Computed values

1. orthorhombic PbCrO4 (Cmmm, no. 65): DFT (PBEsol) (remark: without LO-TO splitting) top zone-centre optical mode 674 1/cm [measured: PbCrO4 (P21/c): highest zone-centre phonon 879 cm⁻¹ (295 K, Raman scattering)]
2. monoclinic Na3Pb2 (C2/m, no. 12): PET-OMat-S (machine-learned potential) (remark: without LO-TO splitting) top zone-centre optical mode 148 1/cm
3. W3Ge2Si4 (C2/m): MACE-MPA-0 (machine-learned potential) (remark: without LO-TO splitting) top zone-centre optical mode 386 1/cm
4. Al4N3P (P3m1): DFT (PBEsol) (remark: without LO-TO splitting) top zone-centre optical mode 744 1/cm
5. AgInSn (P3m1): DFT (PBE) (remark: without LO-TO splitting) top zone-centre optical mode 114 1/cm
6. orthorhombic Fe2GeSi (Pmn21, no. 31): MACE-MPA-0 (machine-learned potential) (remark: without LO-TO splitting) top zone-centre optical mode 326 1/cm
7. rhombohedral Al2AsSb (R3m, no. 160): DFT (PBE) (remark: without LO-TO splitting) top zone-centre optical mode 346 1/cm
8. rhombohedral Zn2PBr (R3m, no. 160): PET-OMat-S+D3(BJ) (machine-learned potential) (remark: without LO-TO splitting) top zone-centre optical mode 352 1/cm
9. monoclinic Ga3AlAs3Sb (Cm, no. 8): DFT (PBEsol) (remark: without LO-TO splitting) top zone-centre optical mode 341 1/cm
10. WMoSi4 (Cmme): PET-OMat-S (machine-learned potential) (remark: without LO-TO splitting) top zone-centre optical mode 430 1/cm
11. trigonal SnGe2SeTe2 (P3m1, no. 156): DFT (LDA) (remark: without LO-TO splitting) top zone-centre optical mode 182 1/cm
12. β-Sn3N4: DFT (PBEsol) (remark: without LO-TO splitting) top zone-centre optical mode 764 1/cm